GGA-PBEsol run on C40 CrSi2, -1.2% uniaxial strain along [0001] finished: V/N = 12 A^3/atom [measured: unstrained CrSi2 (P6422): volume = 12.02 Å³/atom (diffraction)]